{"compound": "MgTi4GeN4", "space_group": "P63/mmc", "method": "r²SCAN", "compression modulus [GPa]": 213}
{"compound": "Ru4AlSi3", "space_group": "P4/mmm", "method": "r²SCAN", "compression modulus [GPa]": 265}
{"compound": "C54 TiSi2", "space_group": "Fddd", "method": "r²SCAN", "compression modulus [GPa]": 149, "measured": "bulk modulus = 148.9 GPa (single crystal, Hill average of Nakamura's measured elastic constants)"}
{"compound": "W3Si2O13", "space_group": "P31m", "method": "r2SCAN+U", "compression modulus [GPa]": 77}
{"compound": "OsBe2", "space_group": "I4/mmm", "method": "r²SCAN", "compression modulus [GPa]": 203}
{"compound": "NdAsSe", "space_group": "Amm2", "method": "r2SCAN+rVV10", "compression modulus [GPa]": 72}
{"compound": "Ni2RhIr2", "space_group": "C2/m", "method": "r²SCAN", "compression modulus [GPa]": 284}
{"compound": "TlIn4S5Br", "space_group": "Pmn2_1", "method": "r2SCAN+rVV10", "compression modulus [GPa]": 45}
{"compound": "Zn2GeTe4", "space_group": "I-4", "method": "r2SCAN+rVV10", "compression modulus [GPa]": 38}
{"compound": "Rb2TlGaSn4", "space_group": "Cc", "method": "r²SCAN", "compression modulus [GPa]": 30}
{"compound": "GeSe2S8O18F6", "space_group": "P-1", "method": "r2SCAN+D4", "compression modulus [GPa]": 11}
{"compound": "Cu2ScO4", "space_group": "C2/c", "method": "r2SCAN+U", "compression modulus [GPa]": 185}